Simulation summary

Calculations on K₄SeSO₆ (P3m1) with PBEsol yield a shear modulus (Hill average) of 5.79 GPa, a Young's modulus (Hill average) of 16.28 GPa, a highest zone-centre vibration of the computed cell of 940.6 cm⁻¹, a Poisson's ratio (Hill average) of 0.407, a longitudinal speed of sound in a polycrystal of 3.668 km/s and a transverse speed of sound in a polycrystal of 1.453 km/s.
Calculations on InHf₃N (Pm-3m) (using the Ti₃InN cell parameters) with MACE-MPA-0 (machine-learned potential) (remark: without LO-TO splitting) yield a top optical phonon of 567 cm⁻¹.
With PBEsol, we obtain for Ca₂SeTe (P4/mmm) an energy relative to the R-3m structure of 27.88 meV/atom.
Calculations on SnIn₂S (I-42d) (+0.75% isotropic strain within the (001) plane) with r2SCAN yield a volume of 31.3 Å³ per atom.
Calculations on NaLaPbSeTe₂ (Cmcm) with HSE06 yield a theoretical smallest direct gap of 1.941 eV.
With MACE-MPA-0 (machine-learned potential), we obtain for titanium dioxide (I4/mmm) (remark: without LO-TO splitting) a top optical phonon of 1005 cm⁻¹. When TiO2 (rutile, P42/mnm) is measured, the highest zone-centre phonon is 826 cm⁻¹ (Raman).
With optB88-vdW, we obtain for AlLaLi₂O₄ (I-42m) an energy of formation of -3.05 eV per atom.
With HSE06, we obtain for PdPtSc₂ (P4/mmm) a bulk modulus of 130 GPa.
Calculations on ZrMo2C2 (Immm) with r2SCAN+D3(BJ) yield a density of states within about 0.2 eV of the Fermi level of 0.586 states/eV per atom.
Calculations on Mn₂CuAgO₄ (P-6m2) with HSE03 (remark: not the ground state) yield a theoretical band gap of 0.00 eV.
Calculations on In2BiSb (P-4m2) with r2SCAN yield a density of 6.313 g/cm³, a mean distance to the nearest neighbour of 2.869 Å, a mean distance from Sb to its 4 nearest neighbours of 2.857 Å and a mean distance from Bi to its 4 nearest neighbours of 2.908 Å.
Calculations on ZnHf₂La (P4/mmm) with PBEsol yield a lowest optical phonon at the zone centre (negative if imaginary) of 70.73 cm⁻¹, a resistivity from phonons at 300 K (in the basal plane) of 31.11 μΩ cm, a resistivity from phonons at 300 K (along c) of 56.71 μΩ cm, an electron-phonon coupling constant λ of 0.411 and an electrons' mean free path at 300 K of 5.163 nm.
Calculations on ZnAg₂GeSeTe₃ (Cm) with r2SCAN yield an energy of formation of -0.23 eV per atom.
With r2SCAN, we obtain for TiFeCoSi (F-43m) (+0.75% biaxial strain in the (001) plane) a lowest optical phonon at the zone centre (negative if imaginary) of 247.5 cm⁻¹.
Calculations on Zn₆Ni₃RhCo₂ (Immm) with MACE-MPA-0 (machine-learned potential) yield a transverse speed of sound in a polycrystal of 2.397 km/s and an elastic Debye temperature of 346.0 K.
Calculations on AlPGeS (P3m1) with rVV10 yield a volume of 22.6 Å³ per atom.
With MS1, we obtain for MoNi (Pmma) a theoretical band gap of 0.00 eV.
Calculations on TiCu3 (P4/mmm) with PBEsol yield an energy of formation of -0.02 eV per atom.
With PBEsol, we obtain for ZrHfMg₂N₄ (P2/m) a volume of 11.2 Å³ per atom.
Calculations on Tl₃H₂F (Immm) (under an applied pressure of 1.5 GPa) with PBEsol yield a volume of 17.4 Å³ per atom.
With r2SCAN, we obtain for Ta₂Ba₃O₈ (R-3m) a density of 6.589 g/cm³, a mean distance to the nearest neighbour of 2.031 Å, a lattice constant a of 6.074 Å, a lattice constant c of 21.34 Å and a mean distance from Ta to its 4 nearest neighbours of 1.850 Å.
Calculations on MoWGe₂Si₂ (Amm2) with OFR2 yield a density of states within about 0.2 eV of the Fermi level of 0.118 states/eV per atom.
With PBEsol, we obtain for MoTiSi₂C₄ (P3m1) (under an applied pressure of 16 GPa) a theoretical band gap of 0.00 eV.
With r2SCAN+SOC, we obtain for TiHf3B4 (Pmm2) an energy of formation of -0.79 eV per atom.
With r2SCAN+rVV10+SOC, we obtain for HgCd₃S₂Te₂ (P3m1) an energy of formation of -0.52 eV per atom.
Calculations on GeSi₇ (Cm) with PET-OMat-S (machine-learned potential) yield a volume of 20.8 Å³ per atom.
Calculations on Al₂SrP₂ (P6₃/mmc) with optPBE-vdW yield a hole mass (harmonic mean over directions) of 0.212 m_e.
With B3LYP, we obtain for ZnCaAsCl (R-3m) a theoretical band gap of 2.10 eV.
With MACE-MPA-0 (machine-learned potential), we obtain for TiSc₂GeC (P4/mmm) a volume of 16.6 Å³ per atom.
With PBEsol, we obtain for BaAuNaTeSe (P2) (uniaxial [010] strain of -0.8%) a lowest optical phonon at the zone centre (negative if imaginary) of 35.43 cm⁻¹, a mean electronic relative permittivity of 6.298 and a long-wavelength refractive index (mean over directions) of 2.510.
Calculations on Rh₅IrV₂ (I4/mmm) with r2SCAN+rVV10 yield a density of states within about 0.4 eV of the Fermi level of 0.649 states/eV per atom.
With r2SCAN, we obtain for SnSi₂Ge₂ (Cm) a volume of 23.8 Å³ per atom.